Computed values

formula	symmetry	case	method	remark	result	observed
CsCu₂P	I4₁/amd, No. 141	at 1 GPa	r2SCAN meta-GGA	doubtful	hole conductivity effective mass (directional harmonic mean) 0.838 m_0	-
ordered Zn₂.₅Cd₀.₅BPO₇	P1, No. 1	-	TASK	doubtful	hole conductivity effective mass (directional harmonic mean) 1.934 m_0	-
ordered In₀.₈Al₀.₂P₀.₄Sb₀.₆	C2, No. 5	+3.6% shear strain between [001] and [010]	DFT (PBEsol)	doubtful: the gap is so narrow that the bands may be inverted	hole conductivity effective mass (directional harmonic mean) 0.069 m_0	-
NiO	R-3m	+1.5% uniaxial strain along [1-100], other dimensions held	r2SCAN meta-GGA	doubtful	hole conductivity effective mass (directional harmonic mean) 1.095 m_0	unstrained NiO (rocksalt, Fm-3m): hole mass 6 m_e
Mg₄HgPbSe₄Te₂	Cm, No. 8	+3% biaxial strain in the (010) plane	DFT-LDA	-	hole conductivity effective mass (directional harmonic mean) 0.780 m_0	-
VS₂H	R3m, No. 160	+3% uniaxial strain along [1-100], other dimensions held	r2SCAN meta-GGA	-	hole conductivity effective mass (directional harmonic mean) 1.492 m_0	-
Rb2CaMgSb2	P-4m2	+0.5% uniaxial strain along [001]	HSE06 hybrid DFT	doubtful	hole conductivity effective mass (directional harmonic mean) 0.792 m_0	-
ordered BeS₀.₅Te₀.₅	I-42d, No. 122	-	DFT-LDA	-	hole conductivity effective mass (directional harmonic mean) 0.523 m_0	-
C₁₆H₆Cl₂N₄	P2₁/c, No. 14	at 6 GPa	r2SCAN+D3(BJ)	-	hole conductivity effective mass (directional harmonic mean) 1.670 m_0	-
LuHf₂NbO₈	I-4m2, No. 119	-	r2SCAN meta-GGA	-	hole conductivity effective mass (directional harmonic mean) 3.827 m_0	-
MgSc₂SnN₄	Pmm2, No. 25	-	DFT (PBEsol)	-	hole conductivity effective mass (directional harmonic mean) 0.283 m_0; G_VRH 66.70 GPa; Young's modulus (Voigt–Reuss–Hill average) 174.6 GPa; Poisson's ratio (Voigt–Reuss–Hill average) 0.309; speed of sound (longitudinal, polycrystalline) 7.274 km s⁻¹	-
delafossite CuAlO₂	R-3m, No. 166	+1% uniaxial strain along [0001]	LAK	doubtful	hole conductivity effective mass (directional harmonic mean) 2.442 m_0	unstrained CuAlO2 (delafossite 3R, R-3m): hole mass 0.9 m_e (single crystal, in the basal plane, 300 K, ARPES)
KYHfTiO6	F-43m	on the lattice of KLaHfTiO6	TASK	doubtful	hole conductivity effective mass (directional harmonic mean) 1.279 m_0	-
MgNa₂SnSe₄	I-4, No. 82	-	MGGAC	-	hole conductivity effective mass (directional harmonic mean) 0.757 m_0	-
Ba₃Hf₂S₇	I4/mmm, No. 139	-	r2SCAN meta-GGA	-	hole conductivity effective mass (directional harmonic mean) 0.816 m_0	-
COSe	R3m, No. 160	+4.5% biaxial strain in the (10-10) plane, other dimensions held	GLLB-SC	doubtful	hole conductivity effective mass (directional harmonic mean) 3.234 m_0	-
SnClF₃	Cmcm, No. 63	at 3 GPa	MS0	-	hole conductivity effective mass (directional harmonic mean) 3.422 m_0	-
ordered Mg₀.₅Hg₀.₅BeTe₂	R3m, No. 160	-	r2SCAN meta-GGA	-	hole conductivity effective mass (directional harmonic mean) 0.290 m_0	-
Cs₂In₃I₂Br₃	C2/m, No. 12	-	LAK	-	hole conductivity effective mass (directional harmonic mean) 0.959 m_0	-
C₁₀H₁₀F₆IN₂P	C2/m, No. 12	-	r2SCAN+D3(BJ)	doubtful	hole conductivity effective mass (directional harmonic mean) 1.663 m_0	-
Ba₂BiNbO₆	R3, No. 146	-	rev-vdW-DF2	-	hole conductivity effective mass (directional harmonic mean) 2.027 m_0	-
GeH₃BCl₅AsSi	P2₁/m, No. 11	at 1 GPa	r2SCAN+rVV10	doubtful	hole conductivity effective mass (directional harmonic mean) 1.620 m_0	-
LiBr	P6₃mc, No. 186	at 3 GPa	DFT (PBEsol)	-	hole conductivity effective mass (directional harmonic mean) 0.914 m_0	-
Pb₃Be₃S₂Se₄	Cm, No. 8	-1.5% uniaxial strain along [010]	TASK	-	hole conductivity effective mass (directional harmonic mean) 0.721 m_0	-
Ni₂TiO₄	Fd-3m, No. 227	-	r2SCAN meta-GGA	-	hole conductivity effective mass (directional harmonic mean) 1.606 m_0; maximum site-projected spin moment 1.638 μB	-
Ti3Ni3PtSb4	Cm	on the lattice of Ti3Ni3PtBi4	r2SCAN meta-GGA	-	hole conductivity effective mass (directional harmonic mean) 0.759 m_0	-
Ag₃NbSe₃Te	R3m, No. 160	-	r2SCAN meta-GGA	-	hole conductivity effective mass (directional harmonic mean) 0.592 m_0; optical transition energy (median) 4.349 eV	-
Pb3Ti2O5F4	I4/mmm	-	r2SCAN meta-GGA	-	hole conductivity effective mass (directional harmonic mean) 1.566 m_0	-
montroydite (HgO)	Pnma, No. 62	-0.75% uniaxial strain along [100]	r2SCAN+rVV10	doubtful	hole conductivity effective mass (directional harmonic mean) 1.218 m_0	-
C₂Br₃N	Cmc2₁, No. 36	at 3 GPa	r2SCAN+D3(BJ)	-	hole conductivity effective mass (directional harmonic mean) 1.161 m_0	-
defect chalcopyrite CdAl₂Se₄	I-4, No. 82	+1.6% biaxial strain in the (001) plane	r2SCAN meta-GGA	doubtful	hole conductivity effective mass (directional harmonic mean) 1.270 m_0	-
MgPb2ZnSe4	I-4	-	DFT (PBEsol)	-	hole conductivity effective mass (directional harmonic mean) 0.676 m_0	-